{"formula": "Ge₂Sc₂Te₅", "sg": "P-3m1", "xc": "rVV10", "remark": "without LO-TO splitting", "highest optical phonon frequency at Γ [cm-1]": 227}
{"formula": "zinc-blende ZnTe", "experimental value": "formation enthalpy -120.5 kJ/mol (zincblende, 298 K)", "xc": "PBE+D3(BJ)", "formation energy from the elements [eV per atom]": -0.22}
{"formula": "Sc3InAlN5", "sg": "I4mm", "xc": "GGA-PBEsol", "lattice parameter a [Å]": 3.150, "lattice parameter c [Å]": 22.23, "ρ [g/cm3]": 5.219, "⟨dNN⟩ [Å]": 2.130}
{"formula": "Ga3AlO6", "sg": "Cm", "case": "+2% uniaxial strain along [001]", "experimental value": "Al0.5Ga1.5O3 (alloy, monoclinic beta, C2/m): band gap 5.15 eV (film, XPS energy loss onset)", "xc": "GGA-PBEsol", "calculated energy gap [eV]": 2.56}
{"formula": "Nb₄BCO₂", "sg": "P-3m1", "xc": "SevenNet-0 (machine-learned potential)", "min. optical phonon freq. at Γ (imag. as negative) [cm-1]": 20.95}
{"formula": "Sr₂HfPbO₆", "sg": "Fm-3m", "case": "at 3 GPa", "xc": "MACE-MPA-0 (machine-learned potential)", "volume per atom [Å³ per atom]": 14.6}
{"formula": "SnGeS₂", "sg": "Cmc2₁", "xc": "optB88-vdW", "calculated smallest valence-to-conduction band gap at the same k-point [eV]": 1.039}
{"formula": "Cs₂LiGaBr₆", "sg": "P4/mmm", "xc": "SevenNet-l3i5 (machine-learned potential)", "elastic stiffness constant C44 [GPa]": 7.64}
{"formula": "Cr₂NiP", "sg": "I-4", "xc": "GGA-PBE", "maximum atom-resolved spin moment [Bohr magnetons]": 0.000}
{"formula": "trigonal tellurium", "sg": "P3₁21", "xc": "PET-OMat-S (machine-learned potential)", "min. optical phonon freq. at Γ (imag. as negative) [cm-1]": 78.51}
{"formula": "Au₂CuSn₃", "sg": "C2/m", "xc": "PET-MAD-S 1.6 (machine-learned potential)", "min. optical phonon freq. at Γ (imag. as negative) [cm-1]": 34.44}
{"formula": "KMgAs", "sg": "P4/nmm", "case": "on the lattice of KMgSb", "xc": "r²SCAN0", "calculated smallest valence-to-conduction band gap at the same k-point [eV]": 2.365}
{"formula": "columbite titania", "case": "-0.8% uniaxial strain along [001]", "experimental value": "unstrained TiO2 (anatase, I41/amd): electron mass 1 m_e (smallest effective mass, slightly oxygen-deficient)", "xc": "optB88-vdW", "remark": "doubtful: the differences between the cells may be largely numerical noise or rounding", "CBM effective mass [m_0]": 2.08}
{"formula": "PbSrTi2O6", "sg": "P4mm", "xc": "PBE+U", "remark": "doubtful", "CBM effective mass [m_0]": 0.80}
{"formula": "WMoO₆", "sg": "P2₁/m", "xc": "rev-vdW-DF2", "orientationally averaged effective hole mass (harmonic average) [m_0]": 1.748}
{"formula": "ZrOSe", "sg": "I-4m2", "xc": "MACE-MPA-0 (machine-learned potential)", "volume per atom [Å³ per atom]": 21.0}
{"formula": "hexagonal close-packed ruthenium metal", "case": "+3% biaxial strain in the (10-10) plane, other dimensions held", "xc": "GFN1-xTB (tight binding)", "remark": "without LO-TO splitting", "highest optical phonon frequency at Γ [cm-1]": 136}
{"formula": "Ti3Se2Te4", "sg": "P3m1", "xc": "LDA", "remark": "doubtful: it includes the strain energy of another functional's geometry", "formation energy from the elements [eV per atom]": -0.87}
{"formula": "KPdIn", "sg": "F-43m", "case": "at 1.5 GPa", "xc": "GGA-PBE", "lattice parameter a [Å]": 6.924, "ρ [g/cm3]": 5.209, "⟨dNN⟩ [Å]": 2.998, "minimum distance from In to its nearest neighbors [Å]": 2.998, "longest center-to-vertex distance in the In coordination polyhedron [Å]": 2.998, "change in cell volume [%]": -4.514}
{"formula": "K₃Na₃Au₆As₄", "sg": "Cm", "xc": "GGA-PBEsol", "calculated energy gap [eV]": 0.27}
{"formula": "AgP₂BiSe₆", "case": "2D slab", "xc": "GGA-PBE", "lattice parameter a [Å]": 6.747, "⟨dNN⟩ [Å]": 2.348, "thickness between the outermost atoms [Å]": 3.585, "minimum distance from Se to its nearest neighbors [Å]": 2.208, "longest center-to-vertex distance in the Se coordination polyhedron [Å]": 2.220}
{"formula": "NaH₆TeO₆F", "sg": "R3", "case": "-2.4% uniaxial strain along [0001]", "xc": "GGA-PBE", "CBM effective mass [m_0]": 0.74}
{"formula": "Ge₂Si₃C₅", "sg": "P3m1", "case": "+1.5% biaxial strain in the (0001) plane", "xc": "GGA-PBE", "out-of-plane strain normal to (0001) [%]": -0.294}
{"formula": "CdSnS₃", "sg": "R3m", "case": "+1.5% uniaxial strain along [1-100]", "xc": "LDA", "volume per atom [Å³ per atom]": 20.6}
{"formula": "GeSi2N4", "sg": "Imma", "case": "+1.6% biaxial strain in the (001) plane, other dimensions held", "xc": "HSE06@PBE", "calculated smallest valence-to-conduction band gap at the same k-point [eV]": 3.025}
{"formula": "YScAlN₃", "sg": "C2/m", "case": "-1.2% uniaxial strain along [001]", "xc": "GGA-PBE", "orientationally averaged effective hole mass (harmonic average) [m_0]": 0.425, "strain energy Es [meV per atom]": 0.742, "uniaxial stress (+ tensile, − compressive) [GPa]": -1.755}
{"formula": "zirconium diselenide", "sg": "Fm-3m", "xc": "LDA+SOC", "avg. Fermi velocity vF [10⁵ m/s]": 3.218}
{"formula": "B₂AsSb", "sg": "R3m", "case": "-2% uniaxial strain along [0001]", "xc": "GGA-PBEsol", "volume per atom [Å³ per atom]": 15.4}
{"formula": "HfVN₂", "sg": "P-6m2", "xc": "PET-OMAD-S (machine-learned potential)", "min. optical phonon freq. at Γ (imag. as negative) [cm-1]": 168.8}
{"formula": "TiGeSi", "sg": "C2/c", "case": "+2% uniaxial strain along [001], other dimensions held", "xc": "MACE-MPA-0 (machine-learned potential)", "strain energy Es [meV per atom]": 5.746, "uniaxial stress (+ tensile, − compressive) [GPa]": 5.972}
{"formula": "tungsten(VI) oxide", "sg": "P4/nmm", "case": "-4.5% biaxial strain in the (110) plane, other dimensions held", "xc": "GGA-PBEsol", "remark": "without LO-TO splitting", "highest optical phonon frequency at Γ [cm-1]": 1201}
{"formula": "PdCo₂", "sg": "C2/c", "xc": "EAM (force field)", "volume per atom [Å³ per atom]": 12.6}